Task: estimate the TPSS result for the Rh-In compound RhIn [No. 12].
Answer: density of states within about 0.2 eV of the Fermi level 0.539 states/eV per atom and mean Fermi velocity 5.116 10⁵ m/s

Task: estimate the r2SCAN+rVV10 result for ordered Sn₀.₅Ge₀.₅Se₀.₂₅Te₀.₇₅ [No. 6] (+1.6% [010] uniaxial strain, lateral dimensions fixed).
Answer: mean distance to the nearest neighbour 2.731 Å, shortest distance from Ge to its first shell of neighbours 2.510 Å and longest distance from Ge to its first shell of neighbours 2.810 Å

Q: What does r2SCAN give for ordered CdSnP₀.₅Sb₁.₅ [No. 5] (+2.4% (001) biaxial strain)?
A: The longest distance from Sn to its first shell of neighbours is 2.852 Å and the strain normal to the (001) plane is -2.194 %.

Q: What does mBJ+SOC give for cubic KTaO₃?
A: The calculated smallest direct gap is 4.016 eV.
When it is measured, the smallest direct gap is 4.15 eV (295 K, spectroscopic ellipsometry).

Q: What does MS-PBEl give for the tantalum manganese sulfide TaMn₂S₆ [No. 12] (ferromagnetic configuration) (remark: doubtful: it includes the strain energy of another functional's geometry)?
A: The formation energy is -0.70 eV per atom.

Task: estimate the HSE06 result for the La-Cd compound La₃Cd₄ [No. 71] (lattice parameters set to La₃Ga₄ values).
Answer: density of states within about 0.2 eV of the Fermi level 1.135 states/eV per atom

Task: estimate the r2SCAN result for PdCu2Zn2 [R-3m].
Answer: density of states within about 0.2 eV of the Fermi level 0.232 states/eV per atom

Q: What does EAM (force field) give for the Ag-Cu compound AgCu [No. 11] (+1.5% [001] uniaxial strain)?
A: The volume is 14.6 Å³ per atom.

Task: estimate the PBEsol result for the barium manganese oxide Ba₅Mn₅O₁₃ [No. 83].
Answer: density of states within about 0.4 eV of the Fermi level 0.147 states/eV per atom, spin polarisation near the Fermi level 93.28 % and largest spin moment on one atom 3.157 μB

Q: What does PBEsol give for LaCmBr₃Cl₃ [No. 174] (+3% [112̄0] uniaxial strain, lateral dimensions fixed)?
A: The mean distance to the nearest neighbour is 2.944 Å, the shortest distance from La to its first shell of neighbours is 2.901 Å and the longest distance from La to its first shell of neighbours is 3.177 Å.

Task: estimate the LDA (VWN) result for PbH₃Cl [No. 36].
Answer: electron effective mass 0.40 electron masses

Q: What does HSE06 give for Ti4CoIr8Al3 [P4/mmm] (at 8 GPa)?
A: The density of states within about 0.4 eV of the Fermi level is 0.363 states/eV per atom, the spin polarisation near the Fermi level is -10.23 % and the largest spin moment on one atom is 2.234 μB.